the copper iron tantalum oxide CuFeTaO4 (P4_322) was studied in PBE+U, where its volume per atom equals 12.4 A^3/atom.

Ge1 Ir1 Ni1 Si1 (Pm) (-2.25% biaxial strain parallel to (001)) was studied in PET-MAD-S 1.6 (machine-learned potential), where its volume per atom equals 13.5 A^3/atom.

Measurements on BaTiO3 (R3m) find a volume of 12.84 Å³/atom (diffraction). Within PET-MAD-S 1.6+D3(BJ) (machine-learned potential), rhombohedral BaTiO3 is found to have a volume per atom of 12.8 A^3/atom.

Within PBEsol, Cu3 Se2 Te1 (P3m1) is found to have a volume per atom of 20.3 A^3/atom.

Experiment gives KCrS2 (R-3m) a volume of 19.99 Å³/atom (diffraction). KCrS2 (R-3m) was studied in r2SCAN, where its volume per atom equals 20.4 A^3/atom.

the praseodymium nickel germanide PrNiGe (Pnma) was studied in PBE, where its volume per atom equals 19.5 A^3/atom.

As measured, BaMgC2O6 (R32) at ambient pressure has a volume of 12.21 Å³/atom (diffraction). BaMgC2O6 (R-3c) (at 4 GPa) was studied in PBE, where its volume per atom equals 12.0 A^3/atom.

When TaC (Fm-3m) is measured, the volume is 11.04 Å³/atom (diffraction). B1 TaC was studied in PBE, where its volume per atom equals 11.1 A^3/atom.

the barium tin oxide BaSnO2 (Cmc2_1) was studied in LDA, where its volume per atom equals 18.1 A^3/atom.

As measured, unstrained WN2 (R-3m) has a volume of 13.18 Å³/atom (diffraction). Within PBEsol, WN2 (P63/mmc) (+2.4% uniaxial strain along [0001]) is found to have a volume per atom of 9.5 A^3/atom.

Within PBEsol, HfZr2TiO8 (Pm) (+1% uniaxial strain along [001]) is found to have a volume per atom of 19.8 A^3/atom.

Mo2 S7 Te1 V2 (P3m1) (+2% biaxial strain parallel to (0001)) was studied in PBE+D3(BJ), where its volume per atom equals 18.1 A^3/atom.

Within PBEsol, the tin palladium sulfide SnPdS2 (Imma) is found to have a volume per atom of 20.9 A^3/atom.

In experiments on ScS (Fm-3m), the volume is 17.23 Å³/atom (diffraction). Within WC, NaCl-type ScS is found to have a volume per atom of 17.1 A^3/atom.

Experimentally, unstrained NiSi (Pnma) has a volume of 12.15 Å³/atom (diffraction). B31 NiSi (-0.8% biaxial strain parallel to (010)) was studied in LDA, where its volume per atom equals 11.4 A^3/atom.

the gadolinium lanthanum boride GdLaB12 (P4/mmm) was studied in PBE+U, where its volume per atom equals 10.1 A^3/atom.

Mo1 S2 Se2 W1 (P-6m2) was studied in PBE+D3(BJ), where its volume per atom equals 18.5 A^3/atom.

Co1 Ge1 Ni1 Si1 (P2_1) (-1.6% biaxial strain parallel to (001)) was studied in SevenNet-l3i5 (machine-learned potential), where its volume per atom equals 11.9 A^3/atom.

Sc2InN3 (P-3m1) was studied in r2SCAN, where its volume per atom equals 11.8 A^3/atom.

When Ni (Fm-3m) is measured, the volume is 10.94 Å³/atom (diffraction). Ni (Fm-3m) was studied in PBE, where its volume per atom equals 11.0 A^3/atom.

As measured, unstrained ScAlO3 (Pnma) has a volume of 9.30 Å³/atom (diffraction). the scandium aluminum oxide ScAlO3 (C2/m) (-1% uniaxial deformation along [010]) was studied in rigid-ion Morse (force field), where its volume per atom equals 10.4 A^3/atom.

Within r²SCAN+rVV10, In3Ga2P2As3 (R3m) (+1% biaxial strain in the (0001) plane) is found to have a volume per atom of 25.2 A^3/atom.

In experiments on PtSn2 (Fm-3m), the volume is 22.19 Å³/atom (diffraction). the Pt-Sn compound PtSn2 (P31m) was studied in SevenNet-l3i5 (machine-learned potential), where its volume per atom equals 23.4 A^3/atom.

Within PBEsol, the calcium hafnium nitride Ca4HfN4 (P-1) (+2% biaxial strain parallel to (100)) is found to have a volume per atom of 16.9 A^3/atom.

Within PET-OMat-S+D3(BJ) (machine-learned potential), the hafnium titanium oxide HfTiO4 (P2_1) (-1.5% biaxial strain parallel to (001)) is found to have a volume per atom of 10.4 A^3/atom.

Within rev-vdW-DF2, Bi4 Ge1 Te7 (P-3m1) (+1.5% biaxial strain parallel to (0001)) is found to have a volume per atom of 34.0 A^3/atom.

HfZr3Se8 (P-4m2) was studied in SevenNet-l3i5+D3(BJ) (machine-learned potential), where its volume per atom equals 23.6 A^3/atom.

the silver zinc tin telluride Ag2ZnSnTe4 (Aem2) was studied in SevenNet-0 (machine-learned potential), where its volume per atom equals 33.5 A^3/atom.

Within optB88-vdW, Li2Au3Cl6 (C2/m) is found to have a volume per atom of 22.1 A^3/atom.

Within GFN1-xTB (tight binding), the cobalt nickel silicide CoNi3Si8 (Cmmm) is found to have a volume per atom of 14.5 A^3/atom.

the tin platinum selenide Sn4PtSe10 (P-3m1) (+2% uniaxial deformation along [11-20]) was studied in rev-vdW-DF2, where its volume per atom equals 25.0 A^3/atom.

Ag1 In1 S1 Se1 (I2_12_12_1) was studied in PBE, where its volume per atom equals 27.0 A^3/atom.